Calculated properties

intermetallic Y6Ag4AlGa (C2/m, no. 12), +2.4% biaxial strain in the (010) plane; DFT (LDA); near-Fermi-level density of states (DOS, window half-width ≈ 0.4 eV): 0.893 states/eV per atom
Ni3GeSe4 (Pmm2, no. 25); DFT (r2SCAN); near-Fermi-level density of states (DOS, window half-width ≈ 0.4 eV): 0.776 states/eV per atom; relative energy vs. I-42m ordering: 28.90 meV atom⁻¹
SrCuTeO6 (P312, no. 149); PBEsol+D3(BJ) (remark: doubtful: the run may have ended in a false, metastable or unconverged electronic or spin state); near-Fermi-level density of states (DOS, window half-width ≈ 0.4 eV): 0.512 states/eV per atom; maximum local spin moment: 0.000 Bohr magnetons
Si9C7 (R3m, no. 160); GFN1-xTB (tight binding); near-Fermi-level density of states (DOS, window half-width ≈ 0.4 eV): 0.196 states/eV per atom
AlB2-type YB2 (P6/mmm); DFT-PBEsol; near-Fermi-level density of states (DOS, window half-width ≈ 0.4 eV): 0.353 states/eV per atom; G_H: 161.3 GPa; Hill-averaged Young's modulus: 369.3 GPa; C11: 383.7 GPa; C12: 47.03 GPa; C13: 86.72 GPa
URuGa5 (P4/mmm), +2.4% uniaxial strain along [001], other dimensions held; DFT-PBEsol; near-Fermi-level density of states (DOS, window half-width ≈ 0.4 eV): 0.871 states/eV per atom; maximum local spin moment: 1.742 Bohr magnetons; strain energy per atom: 5.564 meV atom⁻¹; σ (uniaxial, tension positive): 4.094 GPa
intermetallic Ti5NbIr6 (Immm, no. 71); vdW-DF3-opt2; near-Fermi-level density of states (DOS, window half-width ≈ 0.4 eV): 0.628 states/eV per atom
tantalum tungsten titanium carbide Ta3WTi2C6 (P-3m1, no. 164), +1% uniaxial strain along [11-20]; vdW-DF3-opt1; near-Fermi-level density of states (DOS, window half-width ≈ 0.4 eV): 0.333 states/eV per atom; strain energy per atom: 1.583 meV atom⁻¹; σ (uniaxial, tension positive): 4.735 GPa
intermetallic UIn3 (Pm-3m, no. 221); PBEsol+SOC; near-Fermi-level density of states (DOS, window half-width ≈ 0.4 eV): 1.434 states/eV per atom; maximum local spin moment: 2.158 Bohr magnetons; largest orbital moment magnitude on any atom: 2.465 Bohr magnetons; vs lab value: ordered moment = 1 μB (for U)
Ta2Nb4As3Bi3 (Cm); SOGGA; near-Fermi-level density of states (DOS, window half-width ≈ 0.4 eV): 0.433 states/eV per atom
intermetallic Ti6ZnSn (P4/mmm, no. 123), -3% uniaxial strain along [001]; vdW-DF3-opt1; near-Fermi-level density of states (DOS, window half-width ≈ 0.4 eV): 1.351 states/eV per atom
4Hc-TaSe2 (P63mc), -0.5% biaxial strain in the (0001) plane; r²SCAN+D3(BJ); near-Fermi-level density of states (DOS, window half-width ≈ 0.4 eV): 0.629 states/eV per atom; strain energy per atom: 0.792 meV atom⁻¹; direction-averaged in-plane stress σ_ip (positive for tension): -1.133 GPa
Ca3LaRh4Sn8 (Cm), at 3 GPa; HISS; near-Fermi-level density of states (DOS, window half-width ≈ 0.4 eV): 0.254 states/eV per atom
Ti2Ni12Si7 (P-3); DFT-PBEsol; near-Fermi-level density of states (DOS, window half-width ≈ 0.4 eV): 0.575 states/eV per atom
intermetallic Sc3IrZn2 (I4/mmm, no. 139), -1% biaxial strain in the (001) plane; DFT-PBEsol; near-Fermi-level density of states (DOS, window half-width ≈ 0.4 eV): 0.596 states/eV per atom; strain energy per atom: 1.841 meV atom⁻¹; direction-averaged in-plane stress σ_ip (positive for tension): -1.573 GPa
silver lead telluride Ag2PbTe3 (Cmc2_1, no. 36); DFT (r2SCAN); near-Fermi-level density of states (DOS, window half-width ≈ 0.4 eV): 0.539 states/eV per atom
NbMoRu2Co2 (Cm); DFT (r2SCAN); near-Fermi-level density of states (DOS, window half-width ≈ 0.4 eV): 1.016 states/eV per atom
intermetallic TaNbIr10 (C2/m, no. 12); hybrid DFT (HSE06); near-Fermi-level density of states (DOS, window half-width ≈ 0.4 eV): 0.458 states/eV per atom; G_H: 229.2 GPa; Hill-averaged Young's modulus: 568.0 GPa; Poisson's ratio from the Hill-averaged bulk and shear moduli: 0.239; longitudinal sound velocity v_l (polycrystalline): 5.641 km/s; transverse elastic wave velocity in the polycrystal: 3.304 km/s
ScTi3Bi2P2 (P-6m2), P3m1 order with 28% unlike pairs; hybrid DFT (HSE06) (remark: doubtful: a label or description may not fit the structure that was computed); near-Fermi-level density of states (DOS, window half-width ≈ 0.4 eV): 0.484 states/eV per atom
Ti3HfMn4 (Fmmm), on the lattice of Ti3TaMn4; DFT-PBEsol (remark: doubtful: the average over energy may be far from the value at the Fermi level itself, and can even change the other way); near-Fermi-level density of states (DOS, window half-width ≈ 0.4 eV): 1.279 states/eV per atom
NbW3S7Se (P3m1, no. 156); r²SCAN+rVV10; near-Fermi-level density of states (DOS, window half-width ≈ 0.4 eV): 0.200 states/eV per atom
intermetallic MnFeCo2Ni6 (P2_1/m, no. 11); DFT (r2SCAN); near-Fermi-level density of states (DOS, window half-width ≈ 0.4 eV): 0.763 states/eV per atom; spin polarisation near the Fermi level: -58.60 %; maximum local spin moment: 3.619 Bohr magnetons
intermetallic CaPd5AlGa (Cmcm, no. 63); DFT-PBEsol; near-Fermi-level density of states (DOS, window half-width ≈ 0.4 eV): 0.342 states/eV per atom
Ta2TiVO8 (Cmmm); r²SCAN-L; near-Fermi-level density of states (DOS, window half-width ≈ 0.4 eV): 0.400 states/eV per atom; spin polarisation near the Fermi level: 72.12 %; maximum local spin moment: 2.214 Bohr magnetons